Calculated properties

Within PET-OMAD-S (machine-learned potential), In2PAs [#115] (uniaxial strain ∥ [001]: +1.5%) is found to have a frequency of the lowest Γ-point optical mode (negative values denote imaginary frequencies) of 59.44 cm-1. HfCd2 [P63/mmc] was studied in PET-MAD-S 1.6 (machine-learned potential), where its volume equals 20.6 Å³ per atom. Ni2Co2RuSi10 [#160] (under 3 GPa) was studied in DFT (PBEsol), where its dilatation ΔV/V equals -1.579 %. ZrTi2VN4 [#10] was studied in DFT (PBEsol), where its net magnetization equals 0.07 μB per atom. Within r2SCAN meta-GGA, LaKH2 [#164] is found to have an avg. Fermi velocity v_F of 2.816 10⁵ m/s. Within DFT-LDA, Pb3Eu [#221] (remark: not the ground state) is found to have a maximum spin magnetic moment on a single atom of 6.688 μ_B. Within DFT-LDA, ferroelectric TaLiO3 ((11-20) plane strained biaxially by +2.4%) is found to have a strain-induced change in total energy of 10.98 meV/atom and a mean in-plane stress σ_∥ (positive = tensile) of 6.923 GPa. NbTaTiN3 [#44] ((010) plane strained biaxially by +2.4%) was studied in r2SCAN meta-GGA, where its maximum first-shell Ta–neighbour separation r_max equals 2.222 Å and its strain along the (010) plane normal equals -1.075 %. Hg3SeTe2 [#119] was studied in DFT (PBEsol), where its C44 equals 19.82 GPa, its VRH Poisson's ratio equals 0.360, its longitudinal sound velocity v_l (polycrystalline) equals 2.821 km s⁻¹, its isotropic aggregate V_S equals 1.319 km s⁻¹ and its elastic-constant Debye temperature T_D equals 138.3 K. A freestanding sheet of SnS2 was studied in HSE06@PBE, where its electron affinity (EA) equals 5.02 eV. GeZrO4 [#115] was studied in DFT (PBE), where its CBM effective mass equals 0.25 m₀. Within DFT (PBEsol), TiZrCa2O6 [#123] is found to have a volume of 12.6 Å³ per atom. PtSi [#221] was studied in DFT (PBE), where its electronic DOS in a window of about ±0.2 eV centered on the Fermi energy equals 0.353 states/eV per atom and its avg. Fermi velocity v_F equals 9.181 10⁵ m/s. Experiment gives unstrained Si3N4 (P31c) an optical gap of 5.6 eV (powder, diffuse reflectance edge). Within DFT (PBEsol), α-Si3N4 [P31c] (+3% biaxial strain in the (0001) plane, other dimensions held) is found to have a calculated minimum vertical band gap of 4.082 eV. Se [#55] was studied in r2SCAN+rVV10 (remark: doubtful), where its avg. Fermi velocity v_F equals 11.70 10⁵ m/s. A sheet of BiSb3Te6 (+0.5% biaxial strain in its plane) was studied in HSE06 hybrid DFT, where its electron affinity (EA) equals 4.23 eV. Within r2SCAN meta-GGA, AlScN2 [#156] (cell parameters taken from GaAlN2) is found to have a mean high-frequency relative permittivity of 5.301, a mean long-wavelength refractive index of 2.302 and an extraordinary minus ordinary refractive index of -0.039. Within PBE+U, Rb2LiGdCl6 [Fm-3m] is found to have a maximum spin magnetic moment on a single atom of 6.850 μ_B. Within DFT-LDA, KAgH2O2 [Amm2] (at 6 GPa) is found to have a calculated electronic band gap of 0.00 eV. Within MACE-MPA-0+D3(BJ) (machine-learned potential), Hf2LaKO6 [#123] is found to have a formation energy per atom of -3.54 eV/atom. Within DFT-LDA, Au3Y [#221] (remark: without LO-TO splitting) is found to have a highest-frequency Γ mode without LO–TO splitting of 155 cm-1. Within vdW-DF, In5NAs4 [I-4m2] (remark: without LO-TO splitting) is found to have a highest-frequency Γ mode without LO–TO splitting of 338 cm-1. Ge5Si11 [#6] ((010) plane strained biaxially by +2%) was studied in r2SCAN meta-GGA, where its unit-cell edge length a equals 6.845 Å, its unit-cell parameter b equals 3.849 Å, its unit cell dimension c equals 13.08 Å, its density ρ equals 3.239 g/cc, its average distance from each atom to its closest neighbor equals 2.390 Å and its shortest Ge–X distance (X in the first shell) equals 2.399 Å. Zr2SrBaO6 [#38] (applied [010]–[001] shear of +4.5%) was studied in DFT (PBEsol), where its strain-induced change in total energy equals 6.327 meV/atom and its tangential stress equals 3.229 GPa.